compound & space group & case & measured & method & remark & result \\
\hline
InGa5ScSb7 & R3m & - & - & GAM & - & atomic volume 33 Å3/atom \\
Zr4VWN6 & C2/m & - & - & DFT-r2SCAN & not the ground state; doubtful: the cell and its end members may not have kept one structure & ΔH$_{mix}$ relative to Zr$_{2}$VN$_{3}$ (Immm) and Zr$_{2}$WN$_{3}$ (Immm) -21.75 meV/atom \\
ZrYN$_{2}$ & R$\bar{3}$m & - & - & DFT-r2SCAN & - & ρ$_{ph}$(300 K) in the ab plane 14.41 uOhm cm; phonon-limited electrical resistivity ρ$_{c}$ at room temperature 13.00 uOhm cm; electron-phonon coupling strength λ 0.466; conduction-electron mean free path at room temperature 8.883 nm \\
HfMgN$_{2}$ & Pnma & - & - & PET-MAD-S 1.6 (machine-learned potential) & - & E − E(R$\bar{3}$m) 59.37 meV/atom \\
CuPt$_{2}$W & P4/mmm & under biaxial strain of -1.5% in the (100) plane & - & DFT-PBEsol & without LO-TO splitting & highest Γ-point phonon frequency 234 cm-1 \\
Cd$_{3}$Pt & Pmmm & same cell size and shape as PtAu$_{3}$ & - & DFT-PBEsol & - & calculated energy gap 0.0 eV \\
Al$_{2}$CdSeTe$_{3}$ & P1 & under uniaxial strain of -1.5% in the [010] direction & - & DFT-r2SCAN & - & largest Te–ligand distance in the first coordination shell 2.836 Å; strain averaged over the two transverse directions 0.491 % \\
ReB2-type RuB$_{2}$ & P6$_{3}$/mmc & - & RuB2 (Pmmn): volume 8.97 Å³/atom (diffraction) & DFT-PBEsol & - & atomic volume 9 Å3/atom \\